Computed values

Compound	Space group	Case	Functional	Remark	Result	measured
hexagonal CdSnSSe	P6̄m2	-	HISS+SOC	-	calculated E_gap 0.55 eV	-
rhombohedral Ba₂SrCa₃As₆	R32	-	HSE06	-	atomic volume 30.6 Å^3/atom	-
tetragonal BeAg₂SnS₄	I4̄	-	AK13	-	directionally averaged hole effective mass (harmonic mean) 1.216 mₑ	-
monoclinic CdZn₂S₃	Cc	at 4 GPa	r²SCAN	-	min. optical phonon freq. at Γ (imag. as negative) 49.93 cm-1; average electronic part of the relative permittivity 5.487; mean long-wavelength refractive index 2.342	-
trigonal MoCl₆	P3̄1m	at 2 GPa	LDA	-	min. optical phonon freq. at Γ (imag. as negative) 100.5 cm-1	-
SrInAlTe2Se2	Pnc2	-	AM05	doubtful: it includes the strain energy of another functional's geometry	ΔE_f -0.92 eV/atom	-
CuAu-ordered CuInS2	P-4m2	-	AM05	doubtful: it includes the strain energy of another functional's geometry	energy relative to the I4̄2d phase 1.58 meV/atom	-
monoclinic AuInSn	P2/m	-	PBEsol	-	bulk elastic modulus 64 GPa	-
MgMn2P2	P-3m1	-	PBEsol	-	ΔE_f -0.47 eV/atom	-
gray selenium	-	-0.75% uniaxial strain along [1-100]	LDA	-	calculated minimum direct energy gap 1.399 eV	unstrained Se (P3221): smallest direct gap 1.95 eV (at an unstated temperature)
tetragonal Y₄Fe₄BC₃	I4mm	-	PBEsol	-	ΔE_f -0.37 eV/atom	-
rhombohedral CaCu	R3̄m	-	HSE06	-	calculated E_gap 0.00 eV	-
L12 NiPt₃	-	-	r2SCAN-L	-	calculated E_gap 0.00 eV	-
La2Co2AlSi	P4mm	-	r²SCAN	-	atomic volume 20.7 Å^3/atom	-
orthorhombic barium triselenide (BaSe₃)	Cmcm	-	rev-vdW-DF2	-	bulk elastic modulus 21 GPa	-
trigonal SrMn₂Cl₆	P3̄1m	-	PBEsol	-	magnetization M 1.11 μB per atom	-